First-principles data

We ran SOGGA11 on NbCoNiAl in F-43m (-1.5% biaxial strain in the (001) plane) and found that its atomic volume is 13.6 Å³/atom. When BeMnS2 in I-42d, tetragonal is calculated with SevenNet-0 (machine-learned potential), the atomic volume is 17.6 Å³/atom. When Pt3AuSi6 in R-3m is calculated with r2SCAN meta-GGA, the atomic volume is 16.4 Å³/atom. When PtCu2Al in P4/mmm is calculated with r2SCAN meta-GGA, the atomic volume is 13.0 Å³/atom. When Na5CuN2 in I4/mmm (-0.5% uniaxial strain along [001]) is calculated with MACE-MPA-0 (machine-learned potential), the atomic volume is 23.5 Å³/atom. When TiMoTaC3 in P3m1, trigonal (ε_[0001] = -3%, uniaxial) is calculated with MACE-MPA-0 (machine-learned potential), the atomic volume is 10.5 Å³/atom. We ran HSE06+D3 on F in R-3m, rhombohedral (remark: doubtful: two programs disagree under rVV10) and found that its atomic volume is 16.2 Å³/atom. We ran GAM on CaAgAs in P-6m2 and found that its atomic volume is 24.2 Å³/atom. As measured, CaAgAs (P-62m) has a volume of 21.32 Å³/atom (diffraction). We ran MACE-MPA-0+D3(BJ) (machine-learned potential) on CaBiSe2Br in C2/m, monoclinic (+1.5% (001) biaxial strain) and found that its atomic volume is 29.9 Å³/atom. We ran rev-vdW-DF2 on H4MnO2F2 in C2/m, monoclinic and found that its atomic volume is 9.0 Å³/atom. When HgGe2SnTe4 in Cmmm, orthorhombic is calculated with r2SCAN meta-GGA, the atomic volume is 28.4 Å³/atom. We ran r2SCAN meta-GGA on Sr4Bi2O in I4/mmm, tetragonal and found that its atomic volume is 31.7 Å³/atom. When RbIn2TiCl6 in R3, rhombohedral is calculated with PET-OMat-S (machine-learned potential), the atomic volume is 33.0 Å³/atom. We ran DFT (PBEsol) on Hg3Be5S7Se in P3m1 and found that its atomic volume is 18.2 Å³/atom. When Ba2AuCuAs2 in P-6m2, hexagonal (under an applied pressure of 8 GPa) is calculated with DFT (PBEsol), the atomic volume is 23.1 Å³/atom. When MnCoPt2Ni2 in P2/m, monoclinic is calculated with r2SCAN meta-GGA, the atomic volume is 12.9 Å³/atom. We ran SevenNet-0 (machine-learned potential) on In5N2Sb3 in Immm (remark: doubtful: the cells may differ in a second way, such as a distortion that only some of them made, so their differences needn't come from the stated change) and found that its atomic volume is 23.2 Å³/atom. We ran Stillinger-Weber (force field) on Cd3Zn5S6Te2 in P3m1 (+1.6% biaxial strain in the (0001) plane) and found that its atomic volume is 24.3 Å³/atom. We ran r2SCAN meta-GGA on NaYIn2I6 in R3, rhombohedral and found that its atomic volume is 43.1 Å³/atom. We ran r2SCAN meta-GGA on Cu2ZnGeTe4 in I-42m, tetragonal (+0.5% (110) biaxial strain) and found that its atomic volume is 27.4 Å³/atom. We ran HISS on RuGe2 in Cmce, orthorhombic and found that its atomic volume is 15.7 Å³/atom. We ran r2SCAN meta-GGA on Rb2PdS2 in Cmc21, orthorhombic and found that its atomic volume is 27.3 Å³/atom. We ran r2SCAN meta-GGA on LiTiPb2O6 in I4/m, tetragonal and found that its atomic volume is 11.8 Å³/atom. When Au4In3Sb in Cmmm is calculated with r2SCAN meta-GGA, the atomic volume is 22.8 Å³/atom. When V3WCN2 in Imm2, orthorhombic (+2.4% (010) biaxial strain) is calculated with PET-OMAD-S (machine-learned potential), the atomic volume is 10.2 Å³/atom. When Ru4NiAl5 in C2/m, monoclinic (ε_[010] = -3%, uniaxial) is calculated with r²SCAN+rVV10, the atomic volume is 12.7 Å³/atom. We ran r2SCAN meta-GGA on pyrite-type SiO2 in Pa-3 and found that its atomic volume is 7.3 Å³/atom. In experiments on SiO2 (P3221), the volume is 12.56 Å³/atom (diffraction). We ran r²SCAN-L on Cr3Si in Pm-3n, cubic and found that its atomic volume is 11.2 Å³/atom. When it is measured, the volume is 11.81 Å³/atom (diffraction). We ran DFT-LDA on CrAu2 in I4/mmm, tetragonal (ε_[001] = -1.2%, uniaxial) and found that its atomic volume is 15.6 Å³/atom. We ran DFT (PBEsol) on Ba2Pd4Sn3Bi in P-4m2 and found that its atomic volume is 24.3 Å³/atom. We ran r2SCAN meta-GGA on CdCr2VO6 in R3, rhombohedral (ordered, space group R3, 75% unlike pairs) and found that its atomic volume is 10.4 Å³/atom. We ran DFT (PBEsol) on IrCu5 in Cmmm, orthorhombic and found that its atomic volume is 11.9 Å³/atom.